First-principles data

- GeSnO4 (space group Cmmm), (100) surface, 13.1 Å film: DFT-PBE ionization potential 7.9 eV
- TiSi (space group Cmmm): DFT-PBE a-axis lattice constant 3.656 Å, unit cell dimension b 4.192 Å, unit-cell parameter c 3.810 Å, D_calc 4.320 g/cc, average nearest-neighbor distance 2.640 Å, shortest interatomic distance 2.640 Å [experiment: TiSi (FeB type, Pnma): density 4.34 g/cm³]
- Ga3InS2SeTe (space group P3m1): PET-OMAD-S+D3(BJ) (machine-learned potential) volume per atom 24 Å3/atom
- epsilon-MoO3, isolated sheet, 2 layers: HSE06@PBE ionization potential 9.6 eV [experiment: MoO3 (Pnma): ionisation energy 9.5 eV]
- Hf2Ti2NbN5 (space group R3m), neutral Hf-on-Nb antisite, 40-atom cell, from the pure elements: DFT-r2SCAN (remark: doubtful) formation energy E_f -1.7 eV
- GeHg2O4 (space group Fddd), isolated sheet, 2 layers: PBE+D3(BJ) average nearest-neighbor distance 1.858 Å, distance between the outermost atomic planes 5.135 Å, mean interlayer spacing ⟨d⟩ 3.171 Å
- GeSi7 (space group P-43m): DFT-PBE a-axis lattice constant 5.508 Å
- CdGa2O4 (space group R3m): HSE06@PBE calculated energy gap 3.1 eV [experiment: CdGa2O4 (Fd-3m): band gap 3.5 eV (powder, diffuse reflectance)]
- Al3Co2Rh (space group P-3m1): DFT-PBE D_calc 6.790 g/cc, average nearest-neighbor distance 2.481 Å, a-axis lattice constant 4.107 Å, unit-cell parameter c 5.052 Å, mean Co–neighbor distance (8 nearest neighbors) 2.511 Å, mean Rh–neighbor distance (8 nearest neighbors) 2.534 Å
- Fe2O6Te (space group P4_2/mnm), Se_Te defect, 1 in 4: DFT-PBE (remark: not the ground state) a-axis lattice constant 4.660 Å, unit-cell parameter c 8.943 Å, average nearest-neighbor distance at the 6-coordinate dopant site 1.946 Å, change in average atomic volume -0.900 %
- BiS2(001) (space group C2/m), 22.0 Å film: DFT-PBEsol calculated smallest valence-to-conduction band gap at the same k-point 1.352 eV
- MgGeP2 (space group I-42d), (110) surface, 6.1 Å film: DFT-PBEsol ionization potential 5.3 eV
- α-Ga2O3(0001) (space group R-3c), 4.5 Å film: DFT-PBEsol calculated energy gap 2.5 eV [experiment: bulk Ga2O3 (α, corundum, R-3c): band gap 5.1 eV]
- Ni, (111)-oriented film, about 12 Å thick, with Fe for the outermost Ni: DFT-PBE average nearest-neighbor distance 2.487 Å, distance between the outermost atomic planes 10.23 Å, separation between a replacement atom and the closest atom in the rest of the thin film 2.493 Å
- BiGeSbTe4 (space group R3m), isolated sheet, 1 layer: DFT-PBE (remark: doubtful: it includes the strain energy of another functional's geometry) E_f -0.1 eV atom⁻¹
- Cu2S4SnZn (space group I-4), In_Sn defect, 1 in 4: DFT-PBEsol substitution energy E_sub -0.2 eV
- MnP-type CrP(010), 6.0 Å film: DFT-PBEsol (remark: doubtful) calculated energy gap 0.0 eV
- beta-Mn2V2O7 (space group C2/m), (110) surface, 10.2 Å film: DFT-PBE average nearest-neighbor distance 1.795 Å, distance between the top and bottom atomic planes of the slab 9.500 Å, shortest interatomic distance 1.718 Å
- ClILi2 (space group P4/mmm): DFT-PBE volume per atom 23 Å3/atom
- AlMg4NbO8 (space group I-4), neutral H_i defect, 28-atom cell: DFT-PBEsol total magnetization of the cell 0.926 μB, maximum site-projected spin moment 0.564 μB
- Tl4H3F, sheet: HSE03 (remark: doubtful) electron affinity 3.3 eV
- PdS2 (space group Pbca): DFT (LDA) electronic DOS in a window of about ±0.4 eV centered on the Fermi energy 0.216 states/eV per atom
- GeSe2Sn(110) (space group Cmc2_1), 4.2 Å film: DFT (LDA) surface formation energy 0.3 J/m²
- CoCu(11-20) (space group P-6m2), 7.4 Å film: DFT-PBE vacuum work function 4.1 eV